Simulation summary

## Ag2SnH6 (P-3m1)
DFT-HSE06 results
remark: doubtful: it relaxed to a cell whose proportions differ from the given one's by over 8%
volume per atom: 15.3 A^3/atom

## CaSc2O4 (calcium scandate) (Fd-3m)
DFT-PBEsol results
volume per atom: 13.1 A^3/atom
measured: CaSc2O4 (Pnma): volume = 12.20 Å³/atom (diffraction)